Simulation summary

IrAsS (Pca2_1, No. 29) / r²SCAN / V/N 16.4 Å³ per atom
Pd2CaSr7O12 (R32, No. 155) / r²SCAN / V/N 14.5 Å³ per atom
Mn3Zn2O8 (C2/m, No. 12) / r2SCAN+U / V/N 10.2 Å³ per atom
Sr2CoWO6 (C2/m) / r2SCAN+U / V/N 12.5 Å³ per atom [expt.: Sr2CoWO6 (P21/c): volume 12.39 Å³/atom (diffraction)]
Ti3Mn2O8 (C2/m, No. 12) / r2SCAN+U / V/N 11.3 Å³ per atom
α-Mo2HfO8 / r2SCAN+rVV10 / V/N 15.2 Å³ per atom
LiAl2(OH)6Cl (P63/mcm) / r2SCAN+rVV10 / V/N 9.9 Å³ per atom
ZrMoO5 (C2/c) / r²SCAN / V/N 16.5 Å³ per atom